Computed values

Task: estimate the MACE-MPA-0 (machine-learned potential) result for ordered Al₀.₅Ga₀.₅N (space group Cmmm).
Answer: formation energy -0.96 eV/atom

Experiment gives unstrained LaNbO4 (C2/c) a volume of 13.85 Å³/atom (diffraction).
Q: What does PBEsol give for fergusonite LaNbO4 (space group C2/c) (-1.6% uniaxial strain along [001])?
A: The atomic volume is 13.5 Å3/atom.

Q: What does MACE-MPA-0 (machine-learned potential) give for Zr₄Cd (space group I4/mmm)?
A: The atomic volume is 22.8 Å3/atom.

Q: What does PET-MAD-S 1.6 (machine-learned potential) give for SrMgZnGa₂ (space group I4̄m2) (+1.5% biaxial strain in the (110) plane) (remark: without LO-TO splitting)?
A: The top zone-centre optical mode is 239 cm^-1.

Task: estimate the PBEsol result for Sr₂CaSnTe₂Se₂ (space group P2/m) (+1.2% shear strain between [001] and [010]).
Answer: computed VBM–CBM gap 1.57 eV

As measured, GaP0.5As0.5 (alloy, F-43m) has a smallest direct gap of 2.04 eV (polycrystal, 1e+17 carriers per cm³, 300 K, electroreflectance).
Task: estimate the EV93 result for ordered GaP₀.₅As₀.₅ (space group P3m1) (-1% biaxial strain in the (0001) plane).
Answer: computed direct gap Eg,dir 1.453 eV

Task: estimate the OFR2 result for MoCrN (space group P4/nmm).
Answer: atomic volume 10.5 Å3/atom

In the lab, unstrained ZnSnSb2 (I-42d) shows a band gap of 0.4 eV.
Task: estimate the HISS result for ZnSnSb2 (space group I-42d) (-3% uniaxial strain along [110], other dimensions held).
Answer: computed direct gap Eg,dir 0.878 eV

Q: What does N12 give for Cs2TeS2 (space group Cmc21)?
A: The harmonic mean of the directional hole effective masses is 6.363 m_e.

Task: estimate the OFR2 result for Mg2Cd3S3Se2 (space group R3m) (-3% biaxial strain in the (0001) plane).
Answer: strain-induced change in total energy 14.31 meV atom⁻¹ and average in-plane stress (tensile positive) -2.948 GPa

Q: What does PBEsol give for YCa₂SbO₆ (space group R3)?
A: The atomic volume is 13.4 Å3/atom.

Task: estimate the SCAN result for TiNbMn4 (space group F-43m) (remark: doubtful: it includes the strain energy of another functional's geometry).
Answer: formation energy -0.06 eV/atom

Task: estimate the AM05 result for La₂InN (space group P6₃/mmc).
Answer: DOS within ~0.2 eV of EF 1.135 states/eV per atom

Q: What does rigid-ion Morse (force field) give for TiSiO4 (space group Cmmm)?
A: The atomic volume is 9.4 Å3/atom.

Task: estimate the r2SCAN result for Ag₂HgSnS₃Se (space group Cm) (+1% uniaxial strain along [010]).
Answer: a-axis length 8.292 angstrom, lattice parameter b 8.247 angstrom, c 7.264 angstrom, ρ 5.764 g/cm³, average nearest-neighbor distance ⟨dNN⟩ 2.491 angstrom and minimum first-shell distance around Sn 2.424 angstrom

Q: What does SCAN+rVV10 give for Ga₃AlSbAs₃ (space group Amm2)?
A: The CBM effective mass is 0.06 m_e.

Task: estimate the PET-OMat-S (machine-learned potential) result for V₃TiC₂Ge₂ (space group P3m1).
Answer: elastic tensor component C44 139.0 GPa, VRH Poisson's ratio 0.239, longitudinal wave velocity of the polycrystalline aggregate 7.125 km s⁻¹, polycrystalline transverse sound velocity 4.171 km s⁻¹ and elastic Debye temperature θD 597.6 K

Task: estimate the HISS result for K2CoF2Br2 (space group C2/m).
Answer: computed VBM–CBM gap 5.70 eV

Q: What does PBEsol give for BaSrAlGe (space group Amm2) (remark: doubtful)?
A: The EPC constant λ is 0.335 and the electron MFP at 300 K is 3.780 nm.

Task: estimate the r2SCAN result for hafnium diantimonide (space group P4/nmm) (remark: without LO-TO splitting).
Answer: top zone-centre optical mode 198 cm^-1

Q: What does M11 give for Mg₂MnHgTe₄ (space group P3m1) (remark: not the ground state)?
A: The computed VBM–CBM gap is 5.39 eV.

Q: What does r2SCAN give for Li2Si (space group R-3m)?
A: The formation energy is -0.23 eV/atom.

Q: What does r2SCAN give for Cs2RbAsF6 (space group Fm-3m) (remark: without LO-TO splitting)?
A: The top zone-centre optical mode is 480 cm^-1.

Q: What does PBEsol give for CaHfIr₂Al (space group I4̄m2)?
A: The elastic tensor component C33 is 231.7 GPa, the elastic tensor component C44 is 30.80 GPa, the unscreened plasma energy averaged over polarisation directions is 3.745 eV, the intraband plasma frequency ωp (E ∥ ab) is 3.481 eV, the Drude ħω_p (c-axis component) is 4.224 eV and the bulk resistivity × MFP, directional mean is 17.26 10⁻¹⁶ Ω m².

Q: What does r2SCAN give for MoNiSi (space group Imma)?
A: The computed VBM–CBM gap is 0.00 eV.

Task: estimate the r2SCAN result for SrCaAl4O8 (space group Pm).
Answer: max. Γ phonon freq. (computed cell) 731.5 cm^-1 and mixing energy relative to CaAl₂O₄ and SrAl₂O₄ in the P21/m structure 8.301 meV atom⁻¹

Task: estimate the r2SCAN result for Cs₂K₂CdP₂ (space group R3̄m).
Answer: formation energy -0.45 eV/atom

Task: estimate the vdW-DF-cx result for La₄IrZn₃ (space group P4/mmm).
Answer: DOS within ~0.2 eV of EF 0.833 states/eV per atom

Task: estimate the PBEsol result for K2MgTe2 (space group Ibam) (on the lattice of K2CdTe2).
Answer: wavenumber of the lowest-lying optical phonon at the Brillouin zone centre (negative if imaginary) 43.79 cm^-1, ⟨ε∞⟩ 4.366 and orientationally averaged refractive index in the long-wavelength limit 2.089

Q: What does HSE06 give for Ba₂RuTlO₆ (space group Fm3̄m) (remark: not the ground state)?
A: The wavenumber of the lowest-lying optical phonon at the Brillouin zone centre (negative if imaginary) is -89.30 cm^-1.

Task: estimate the r2SCAN+D3(BJ) result for NaCd2GaSe4 (space group I-42m).
Answer: ⟨ε∞⟩ 5.675 and orientationally averaged refractive index in the long-wavelength limit 2.382

As measured, Ge (Fd-3m) has a volume of 22.64 Å³/atom (298 K, diffraction).
Q: What does Tersoff (force field) give for germanium (space group Cmcm)?
A: The atomic volume is 22.6 Å3/atom.